Calculated properties

## monoclinic LaAuSnTe3 in P21/m, no. 11
r2SCAN+rVV10 results
calculated minimum direct band gap with spin-orbit coupling: 0.85 eV

## monoclinic RbTlGeOSe2 in C2/m, no. 12
r2SCAN+rVV10 shifted to the HSE06 gap results
index of refraction at 589 nm for light polarized perpendicular to the ab-plane: 2.35
index of refraction along b at a wavelength of 589 nm: 2.36
real part of the refractive index for E ∥ a at 589 nm: 2.62

## tetragonal La2Rh3PdP4 in P-4m2, no. 115
r2SCAN meta-GGA results
orbital-resolved DOS at EF for La 5d (eV⁻¹ per La atom): 0.42
orbital-resolved DOS at EF for La 4f (eV⁻¹ per La atom): 0.084
orbital-resolved DOS at EF for Rh 4d (eV⁻¹ per Rh atom): 0.57
orbital-resolved DOS at EF for Pd 4d (eV⁻¹ per Pd atom): 0.46
orbital-resolved DOS at EF for P 3p (eV⁻¹ per P atom): 0.30

## BaNiSe2 in P4/nmm
r2SCAN meta-GGA results
incompressibility: 44 GPa

## tetragonal Mn2Ga5 in P4/mbm, no. 127
r2SCAN meta-GGA results
magnetization: 0.58 T
spin polarisation at the Fermi level: 27 %
measured: saturation moment per atom 0.3871 μB (magnetisation measurement)

## monoclinic ordered Sr0.5Ca0.5Br2 in P2/m, no. 10
r2SCAN+rVV10 results
formation energy from the elements: -2.33 eV per atom

## orthorhombic YRh2Pt3 in Cmmm, no. 65
r2SCAN meta-GGA results
width of the hyperbolic region: 0.00 eV
average interband dielectric loss factor ε″ over the 800–2500 nm band: 60

## monoclinic Zn4O(AsO4)2 in P21/c, no. 14
r2SCAN meta-GGA results
C46: 9.9 GPa

## monoclinic La2IrSn in P21/m, no. 11
r2SCAN meta-GGA results
Sn-site Vzz: 19.8 ×10²¹ V/m²
asymmetry parameter of the electric field gradient at Sn: 0.45

## tetragonal Ca2Pt3CuSb4 in P-4m2, no. 115
r2SCAN meta-GGA results
shortest Pt–Sb distance: 2.60 Å
shortest Cu–Sb distance: 2.67 Å
shortest Ca–Sb distance: 3.39 Å

## triclinic C16H17ClO4 in P-1, no. 2
r2SCAN+rVV10 results
electron effective mass: 5.70 m_e

## monoclinic PbTiO3 (lead titanate) in P21/m, no. 11
r2SCAN+rVV10 shifted to the HSE06 gap results
refractive index n (λ → ∞): 2.35
optical dielectric constant: 5.50
refractive index n (λ = 589 nm): 2.44
long-wavelength birefringence: 0.198
Δn(589 nm): 0.234
Abbe coefficient: 19
measured: PbTiO3 (P4mm): electronic permittivity 7 (300 K); PbTiO3 (tetragonal, P4mm): refractive index 2.75 (at 589 nm)